* Eu2Fe15Ga2C3 (R-3m): PBE+U formation enthalpy 0.0 eV per atom
* Ta2Mo (P-3m1), on the lattice of W2Mo: optB88-vdW DOS within ~0.2 eV of E_F 0.837 states/eV per atom, Fermi-surface average of v_F 4.984 10⁵ m/s
* Sr2CaTi2O7 (I4mm): DFT (PBE) (remark: without LO-TO splitting) ω_max(Γ) 686 cm-1
* Mo3ReS8 (Pmm2), -2% biaxial strain in the (010) plane: PBE+D3(BJ) d_max from Mo to its first coordination shell 2.424 Å, ε_zz (z normal to the (010) plane) 0.895 %
* ordered Mg0.4Cd0.4Hg0.2S (R3m), -2.25% uniaxial strain parallel to [0001]: DFT (PBEsol) mean transverse strain ε_trans 0.698 %
* Hf2TiVO8 (P2/m): SevenNet-0 (machine-learned potential) shear modulus (VRH average) 85.57 GPa, Young's modulus (Voigt–Reuss–Hill average) 227.0 GPa, Poisson's ratio (Hill) 0.326, polycrystalline P-wave velocity 6.911 km s⁻¹, transverse sound velocity v_t of the polycrystalline aggregate 3.510 km s⁻¹, Debye characteristic temperature from elastic data 516.9 K
* ordered Sn0.125Si0.875C (P3m1): revPBE+D3(BJ) average electron effective mass 0.38 m_e
* NbTiMo2Te8 (Pmm2): DFT (PBE) (remark: doubtful: it includes the strain energy of another functional's geometry) formation enthalpy -0.3 eV per atom
* TiSSe (P-3m1): GFN1-xTB (tight binding) (remark: doubtful: it relaxed to a cell whose proportions differ from the given one's by over 8%) volume 18 A^3/atom
* HgZn4S3Se2 (R3m): PET-MAD-S 1.6+D3(BJ) (machine-learned potential) bulk modulus B_0 67 GPa
* ordered AlP0.5As0.5 (R3m), pressure: 2 GPa: GW (G₀W₀@PBE) calculated bandgap energy 2.0 eV
* SrAu5 (P6/mmm): r2SCAN meta-GGA volume 21 A^3/atom; vs experiment: volume 21.10 Å³/atom (diffraction)
* HfZrTiN3 (P3m1), +0.5% uniaxial strain parallel to [0001]: DFT (PBE) lattice constant a 3.164 Å, c 7.750 Å, ρ 8.889 g/cm3, average nearest-neighbor distance 2.213 Å, shortest N–neighbor distance in the first coordination shell 2.162 Å, d_max from N to its first coordination shell 2.311 Å
* Au9InSn2 (P2): DFT (PBE) DOS within ~0.4 eV of E_F 0.293 states/eV per atom
* SnPbSe2 (R-3m), -3.6% biaxial strain in the (10-10) plane: DFT (PBE) E(ε) − E(0) 20.17 meV per atom, half-trace of the in-plane stress tensor (compression negative) -3.151 GPa
* NaH2PO3Te (Cm): MACE-MPA-0 (machine-learned potential) (remark: doubtful: it relaxed to a cell whose proportions differ from the given one's by over 8%; without LO-TO splitting) ω_max(Γ) 2541 cm-1